{"compound": "PbHgZn3S5", "space_group": "R3m", "method": "SevenNet-l3i5+D3(BJ) (machine-learned potential)", "remark": "without LO-TO splitting", "highest optical phonon frequency at Γ [cm-1]": 320}
{"compound": "Co5Cu3", "space_group": "P-6m2", "method": "PET-OMat-S (machine-learned potential)", "remark": "without LO-TO splitting", "highest optical phonon frequency at Γ [cm-1]": 266}
{"compound": "cubic zinc telluride", "system": "[110] axis strained uniaxially by -3%", "measured": "unstrained ZnTe (F-43m): highest zone-centre phonon 176.8 cm⁻¹ (inelastic neutron scattering at room temperature)", "method": "PBE", "remark": "without LO-TO splitting", "highest optical phonon frequency at Γ [cm-1]": 174}
{"compound": "breithauptite (NiSb)", "space_group": "P63/mmc", "method": "r2SCAN", "remark": "without LO-TO splitting", "highest optical phonon frequency at Γ [cm-1]": 257}
{"compound": "SrCaF₄", "space_group": "R-3m", "method": "PBE", "remark": "without LO-TO splitting", "highest optical phonon frequency at Γ [cm-1]": 312}
{"compound": "rock-salt vanadium(IV) carbide", "system": "-1% (001) biaxial strain", "method": "PET-OMat-S (machine-learned potential)", "remark": "without LO-TO splitting", "highest optical phonon frequency at Γ [cm-1]": 596}
{"compound": "LiTaO₃ (lithium metatantalate)", "space_group": "Cmcm", "method": "PBE", "remark": "without LO-TO splitting", "highest optical phonon frequency at Γ [cm-1]": 860}
{"compound": "NiAuSi₄", "space_group": "P4/mmm", "method": "PET-OMat-S (machine-learned potential)", "remark": "without LO-TO splitting", "highest optical phonon frequency at Γ [cm-1]": 326}